Simulation summary

| crystal | symmetry | functional | volume [A^3/atom] | lab value |
|---|---|---|---|---|
| Sr$_{4}$Sb$_{3}$ | I$\bar{4}$3d, cubic | r2SCAN meta-GGA | 36 | - |
| selenium(IV) oxide (SeO$_{2}$) | Pm, monoclinic | r²SCAN+rVV10 | 17 | SeO2 (P42/mbc): volume 14.58 Å³/atom (139 K, diffraction) |
| (SeS$_{7}$)$_{2}$(I$_{2}$) | P$\bar{1}$, triclinic | r²SCAN+D4 | 30 | - |
| Pd$_{3}$Ga | Pm$\bar{3}$m, cubic | GGA-PBE | 15 | - |
| FeOF | Pmn21 | HSE06 hybrid DFT | 11 | - |
| LaHTe | P-6m2 | r²SCAN+rVV10 | 23 | - |
| Cr$_{2}$VO$_{5}$ | P$\bar{1}$, triclinic | r²SCAN+U | 10 | - |
| Tl$_{3}$CoF$_{6}$ | R$\bar{3}$m, rhombohedral | r²SCAN+U | 19 | - |
| Li$_{2}$YScO$_{4}$ | I$\bar{4}$m2, tetragonal | r²SCANh | 11 | - |
| Sr4Bi2O | I4/mmm | HSE06 hybrid DFT | 32 | - |
| LiMnSb | P4/nmm | r2SCAN meta-GGA | 23 | - |
| β-manganese monosulfide | F$\bar{4}$3m, cubic | GGA-PBE | 21 | volume 21.95 Å³/atom (diffraction) |